| crystal | symmetry | system | theory | remark | E_f [eV per atom] | observed |
|---|---|---|---|---|---|---|
| beta-niobium subnitride | - | - | r2SCAN+rVV10 | doubtful: it includes the strain energy of another functional's geometry | -1.14 | formation enthalpy = -255.6 kJ/mol, or -0.8832 eV/atom (298.15 K, combustion bomb calorimetry) |
| trigonal ordered Mg₀.₅Zn₀.₅O | P3m1 | P3m1 order with 33% unlike pairs | revPBE | doubtful: it includes the strain energy of another functional's geometry | -1.88 | - |
| monoclinic Ge₄PtSTe₄ | Cm | - | LDA | doubtful: it includes the strain energy of another functional's geometry | -0.05 | - |
| orthorhombic Cr₂LiNdO₆ | Pmc2₁ | - | PBE+U | - | -2.51 | - |
| orthorhombic MoSi₂Ti | Pmm2 | - | rSCAN | doubtful: it includes the strain energy of another functional's geometry | -0.37 | - |
| Ge3Si2C3 | Pm | - | PBE+SOC | doubtful: it includes the strain energy of another functional's geometry | 0.46 | - |
| orthorhombic LaMg₂ | Cmcm | - | PBE | - | -0.04 | - |
| SiSn | P63/mmc | - | LAK | doubtful: it includes the strain energy of another functional's geometry | 0.72 | - |